Computed values

palladium monosilicide [No. 59]
functional: DFT-PBEsol
mean atomic volume: 14.0 Å^3/atom
measured: PdSi (Pnma): volume = 14.65 Å³/atom (diffraction)

InAlSe3 [No. 8]
functional: PBE+D3(BJ)
mean atomic volume: 23.8 Å^3/atom

marcasite-type cobalt diantimonide, (010) plane strained biaxially by -3%, remaining dimensions unchanged
functional: MACE-MPA-0 (machine-learned potential)
energy relative to the unstrained structure: 28.63 meV atom⁻¹
⟨σ_∥⟩ (tension positive): -7.863 GPa

MgB2F8 [No. 164]
functional: SevenNet-0+D3(BJ) (machine-learned potential)
bulk modulus: 27 GPa

Ga3P2Sb [No. 156]
functional: DFT (LDA)
bulk modulus: 73 GPa

HfZrGeO6 [No. 156]
functional: vdW-DF-cx
remark: doubtful: it includes the strain energy of another functional's geometry
heat of formation: -2.81 eV atom⁻¹

delafossite copper tantalum nitride [No. 166], +1.2% biaxial strain parallel to (0001)
functional: MACE-MPA-0 (machine-learned potential)
mean atomic volume: 13.0 Å^3/atom
measured: unstrained CuTaN2 (R-3m): volume = 12.38 Å³/atom (293 K, diffraction)

wurtzite mercuric telluride, +2.4% biaxial strain parallel to (11-20)
functional: DFT-r2SCAN
energy relative to the unstrained structure: 6.986 meV atom⁻¹
⟨σ_∥⟩ (tension positive): 1.454 GPa

Y6ScInN8 [R-3m]
functional: LDA (VWN)
electron effective mass: 0.27 m_e

yttrium monoaluminate [No. 140]
functional: DFT-PBE
heat of formation: -3.29 eV atom⁻¹
measured: YAlO3 (perovskite, Pnma): formation enthalpy = -1813.4 kJ/mol, or -3.7589 eV/atom (298 K)

Ga2AlP3 [No. 8], Cm ordering, 39% unlike pairs
functional: DFT (LDA)
lattice parameter a: 12.68 angstrom
unit-cell parameter b: 3.823 angstrom
lattice parameter c: 10.81 angstrom
mass per unit volume: 3.637 g/cm3
average distance from each atom to its closest neighbor: 2.338 angstrom
∠(a, c) of the conventional cell: 115.2 deg

La2YAlO6 [No. 123]
functional: WC
electron effective mass: 0.63 m_e

TaSi3C2Ge2 [Pm]
functional: DFT-PBEsol
density of states within about 0.2 eV of the Fermi energy: 0.182 states/eV per atom

ZnCoTe2 [No. 47]
functional: MACE-MPA-0 (machine-learned potential)
Θ_D (elastic): 234.4 K

Hf2Nb2VC5 [R3m], at 4.5 GPa
functional: DFT-PBEsol
mean atomic volume: 10.8 Å^3/atom

SrPbSn2O6 [No. 121]
functional: DFT-PBE
lattice parameter a: 5.756 angstrom
lattice parameter c: 8.379 angstrom
mass per unit volume: 7.517 g/cm3
average distance from each atom to its closest neighbor: 2.195 angstrom
shortest Sn nearest-neighbour distance: 2.084 angstrom
maximum first-shell bond length around tin: 2.095 angstrom

TaAl [No. 12]
functional: LAK
density of states within about 0.2 eV of the Fermi energy: 0.455 states/eV per atom

antimony(III) iodide [No. 173]
functional: r2SCAN+D3(BJ)
mass per unit volume: 4.791 g/cm3
average distance from each atom to its closest neighbor: 2.802 angstrom
lattice parameter a: 7.487 angstrom
lattice parameter c: 7.175 angstrom
average distance from the Sb site to its 3 nearest neighbors: 2.802 angstrom
measured: SbI3 (R-3): density = 4.92 g/cm³ (290 K)

LuGa2AlSe6 [R3]
functional: DFT-r2SCAN
mean atomic volume: 22.9 Å^3/atom

LaYTa2O8 [No. 5]
functional: SevenNet-l3i5 (machine-learned potential)
remark: without LO-TO splitting
maximum zone-center phonon frequency (no LO-TO splitting): 783 1/cm

nickel
functional: revTPSS
density of states within about 0.2 eV of the Fermi energy: 1.451 states/eV per atom
average v_F: 3.129 10⁵ m/s
spin polarization near the Fermi level: -77.15 %
modulus of rigidity (Hill average): 114.6 GPa
E_VRH: 297.0 GPa
stiffness matrix element C11: 335.1 GPa
measured: shear modulus = 77 GPa (annealed), Young's modulus = 210 GPa (fcc), C11 = 254 GPa (single crystal, mean of published measurements)

TaAg3 [Pm-3m]
functional: MS2
mean atomic volume: 17.2 Å^3/atom

Cd2OS [No. 156], +3.6% biaxial strain parallel to (0001)
functional: PET-OMat-S+D3(BJ) (machine-learned potential)
energy relative to the unstrained structure: 14.46 meV atom⁻¹
⟨σ_∥⟩ (tension positive): 2.978 GPa

Ga7P6As [No. 44]
functional: DFT (LDA)
electron effective mass: 0.08 m_e